Computed values

Task: estimate the r²SCAN result for tetragonal Sc₃CuN₂S₂ (P4̄m2) (same cell size and shape as CuIn₃N₂S₂) (remark: without LO-TO splitting).
Answer: highest zone-center phonon frequency 552 cm⁻¹

Task: estimate the GGA-PBEsol result for rhombohedral BiSr₂SbO₆ (R3̄).
Answer: elastic constant C13 75.66 GPa, elastic constant C33 176.5 GPa, elastic constant C44 32.31 GPa, Poisson's ratio (Hill average) 0.350, longitudinal speed of sound in a polycrystal 5.148 km/s and transverse speed of sound in a polycrystal 2.474 km/s

Q: What does GGA-PBEsol give for cubic GaIrTiMg (F4̄3m)?
A: The volume is 15 Å³ per atom.

Q: What does LDA give for orthorhombic Nb₂W₃Ta (Cmm2)?
A: The density of states within about 0.2 eV of the Fermi level is 0.717 states/eV per atom.

Task: estimate the GGA-PBEsol result for hexagonal LiCaP (P6₃/mmc).
Answer: bulk modulus 53 GPa

Task: estimate the PET-OMAD-S (machine-learned potential) result for stannite CdCu₂GeSe₄ (remark: without LO-TO splitting).
Answer: highest zone-center phonon frequency 259 cm⁻¹
As measured, CdCu2GeSe4 (Pmn21) has a highest zone-centre phonon of 277 cm⁻¹ (powder, 295 K, micro-Raman).

Task: estimate the r²SCAN result for tetragonal Ti₂N₂O (I4/mmm).
Answer: density 3.295 g/cm³, mean distance to the nearest neighbour 1.884 Å, lattice constant a 3.765 Å, lattice constant c 9.936 Å and mean distance from the Ti site to its 5 nearest neighbours 1.962 Å

Q: What does HSE give for Cu2Al3 (P-3m1)?
A: The density of states within about 0.4 eV of the Fermi level is 0.205 states/eV per atom and the highest zone-centre vibration of the computed cell is 351.8 cm⁻¹.

Task: estimate the WC result for Ba4RhAsBrCl (P2/m).
Answer: volume 34 Å³ per atom

Q: What does mBEEF give for orthorhombic InAlCdO₄ (Imma)?
A: The energy of mixing from CdAl2O4 and CdIn2O4 in the Fd-3m structure is 37.58 meV/atom.

Q: What does MACE-MPA-0 (machine-learned potential) give for tetragonal Ru₂MnV (P4/mmm)?
A: The shear modulus (Hill average) is 94.21 GPa, the Young's modulus (Hill average) is 247.6 GPa, the elastic constant C11 is 354.8 GPa, the elastic constant C12 is 110.8 GPa, the elastic constant C13 is 189.7 GPa and the elastic constant C33 is 311.2 GPa.

Task: estimate the r²SCAN result for tetragonal ZnAg₂AsS₄ (I4̄2m).
Answer: formation energy -0.3 eV per atom